{"formula": "Cs₂YAgF₆(110) surface", "sg": "#225", "case": "13.3 Å thick film", "xc": "HSE06+D3(BJ)", "ionization potential [eV]": 7.09}
{"formula": "CdCu₃O₄", "sg": "#156", "case": "neutral vacant O site (site 3 of 4), vs. pure elements, 32 atoms/cell", "xc": "r2SCAN meta-GGA", "E_form [eV]": 1.75}
{"formula": "Cd3Hg3S2Se4", "sg": "P3m1", "case": "neutral Hg vacancy (site 2 of 3), 36-atom cell, from the pure elements", "xc": "DFT (PBEsol)", "E_form [eV]": 2.08}
{"formula": "WGeSi(100) surface", "sg": "#107", "case": "8.1 Å thick film", "xc": "DFT (PBEsol)", "work function [eV]": 4.91}
{"formula": "HfNbO4", "sg": "P-4m2", "xc": "DFT (PBEsol)", "lattice parameter a [Å]": 3.542, "lattice parameter c [Å]": 5.037}
{"formula": "Ca₃GeO", "sg": "#74", "xc": "r2SCAN meta-GGA", "calculated E_gap [eV]": 0.39, "experimental value": "optical gap = 0.8 eV (from a Tauc plot for a direct gap, at room temperature, by diffuse reflectance, on a pressed powder)"}
{"formula": "Cs₄I₃Br", "sg": "#221", "xc": "PET-OMat-S (machine-learned potential)", "Debye characteristic temperature from elastic data [K]": 92.59}
{"formula": "WNi", "sg": "#123", "xc": "DFT (PBEsol)", "density of electronic states g(E) within roughly 0.4 eV on either side of the Fermi level [states/eV per atom]": 0.887}